compound  symmetry  system  method  remark  result  experiment
orthorhombic Ta2FeCo2  Immm  -  r2SCAN  -  density of states within about 0.2 eV of the Fermi level 0.971 states/eV per atom; spin polarisation near the Fermi level -14.79 %; largest spin moment on one atom 2.511 μB  -
monoclinic Co2Pt2Ni3  C2/m  +2.4% uniaxial strain along [010]  r2SCAN  -  density of states within about 0.2 eV of the Fermi level 0.806 states/eV per atom; spin polarisation near the Fermi level -64.88 %; largest spin moment on one atom 2.097 μB; energy relative to the unstrained cell 3.064 meV/atom; uniaxial stress, positive in tension 3.516 GPa  -
rhombohedral Pd2NiSn4  R-3m  -  PBEsol  -  energy of formation -0.40 eV per atom  -
monoclinic NbWSe5  P2_1/m  +1.6% biaxial strain in the (100) plane  r2SCAN+rVV10  -  lattice constant a 9.364 Å; lattice constant b 3.501 Å; lattice constant c 10.41 Å; density 7.124 g/cm³; mean distance to the nearest neighbour 2.513 Å; shortest distance from W to its first shell of neighbours 2.511 Å  -
SnTe2  P63mc  -  rev-vdW-DF2  -  density of states within about 0.2 eV of the Fermi level 0.571 states/eV per atom  -
orthorhombic ordered Ga0.5Al0.5Bi  Pmm2  -3% biaxial strain in the (001) plane  BEEF-vdW  -  mean in-plane stress, positive in tension -1.770 GPa  -
orthorhombic TiV2Ta3Ge3  Amm2  -  PET-OMat-S (machine-learned potential)  -  volume 15.8 Å³ per atom  -
SnPd2Te3Se3  P3m1  -  PBEsol  doubtful: it relaxed to a cell whose proportions differ from the given one's by over 8%  energy of formation -0.30 eV per atom  -
orthorhombic Ba2ScBiSn2O9  Cmmm  on the lattice of Ba2ScBiPb2O9  r2SCAN  -  onset of strong absorption (10 per μm) 2.920 eV; reflectance at 589 nm 18.80 %; refractive index at 589 nm 2.531; extinction coefficient at 589 nm 0.000; refractive index at 193 nm 1.988; extinction coefficient at 193 nm 1.125  -
monoclinic C7H3F2P  P2_1/m  -  r2SCAN+D3(BJ)  -  energy of formation -0.17 eV per atom  -
monoclinic ordered Sn0.5Ge0.5Se0.25Te0.75  Cm  -  HSE06@PBE  -  computed band gap 0.67 eV  -
hexagonal CdCN2 (cadmium cyanamide)  P6_3/mmc  -  RPA@r2SCAN  -  energy of formation 0.11 eV per atom  -
tetragonal LaCo2B2  I4/mmm  -  LDA  -  energy of formation -0.55 eV per atom  -
Cs2Na2HgSb2  R-3m  -  PBEsol  -  energy of formation -0.35 eV per atom  -
hexagonal Ti3Cu2In3  P-62m  +0.8% biaxial strain in the (0001) plane  PBEsol  -  strain normal to the (0001) plane -0.892 %  -
orthorhombic SrPd5Ga2  Immm  +1.2% biaxial strain in the (100) plane  SevenNet-0 (machine-learned potential)  -  volume 18.5 Å³ per atom  -
orthorhombic Hf3Co2Ir2Si5  Pmm2  -  r2SCAN  -  density 10.10 g/cm³; mean distance to the nearest neighbour 2.407 Å; lattice constant a 4.092 Å; lattice constant b 7.894 Å; lattice constant c 5.999 Å; mean distance from the Ir site to its 8 nearest neighbours 2.606 Å  -
tetragonal Mn2Ga3  P4/m  spins ferromagnetic  PBEsol  -  lattice constant a 6.029 Å; lattice constant c 3.702 Å; density 7.873 g/cm³; mean distance to the nearest neighbour 2.576 Å  -
tetragonal Ca4SbSe2Cl  I4/mmm  -  HSE06  -  density 3.542 g/cm³; mean distance to the nearest neighbour 3.023 Å; lattice constant a 6.049 Å; lattice constant c 12.18 Å; mean distance from the Sb site to its 6 nearest neighbours 3.024 Å  -
Ta6Mo  I4/mmm  at 3 GPa  PET-OMAD-S (machine-learned potential)  -  volume 17.0 Å³ per atom  -
cubic Cr6InP  Pm-3  -  HSEsol  -  Poisson's ratio (Hill average) 0.280; longitudinal speed of sound in a polycrystal 6.560 km/s; transverse speed of sound in a polycrystal 3.626 km/s; elastic Debye temperature 526.5 K  -
orthorhombic ordered Si0.5Ge0.375Sn0.125  Pmm2  +4.5% biaxial strain in the (010) plane, other dimensions held  GFN1-xTB (tight binding)  -  energy relative to the unstrained cell 44.69 meV/atom; mean in-plane stress, positive in tension 5.751 GPa  -
triclinic C14H4S12  P-1  at 4 GPa  r2SCAN+D3(BJ)  -  longest distance from C to its first shell of neighbours 1.352 Å; change in volume -15.61 %  -
cubic NaSrHgBi  F-43m  -  LDA  -  computed smallest direct gap 0.319 eV  -
orthorhombic In3BP2As2  Cmm2  -  PBEsol  -  computed band gap 0.16 eV  -
rhombohedral Hg3Al2Se6  R3  -  MACE-MPA-0 (machine-learned potential)  -  lowest optical phonon at the zone centre (negative if imaginary) 24.71 cm⁻¹  -
tetragonal BaTa4C6  P4/mmm  -1% uniaxial strain along [110]  r2SCAN  -  density of states within about 0.4 eV of the Fermi level 0.487 states/eV per atom; energy relative to the unstrained cell 0.415 meV/atom; uniaxial stress, positive in tension -0.673 GPa  -
Co2Ag2CuIr  C2/m  -  optPBE-vdW  -  net moment 0.68 μB per atom  -
triclinic C18H10Cl2  P-1  -  r2SCAN+D3(BJ)  doubtful: two programs disagree under rVV10  hole mass (harmonic mean over directions) 3.507 m_e  -
beta-zinc pyrovanadate  C2/m  -  r2SCAN  -  volume 12.1 Å³ per atom  volume = 12.71 Å³/atom (diffraction)
tetragonal CoPdSi  P4/nmm  -  MACE-MPA-0 (machine-learned potential)  -  shear modulus (Hill average) 56.90 GPa; Young's modulus (Hill average) 153.0 GPa; elastic constant C11 257.3 GPa; elastic constant C12 148.6 GPa; elastic constant C13 105.6 GPa; elastic constant C33 247.0 GPa  -
cubic Y2AuMg  Fm-3m  -  PBEsol  -  volume 23.8 Å³ per atom  -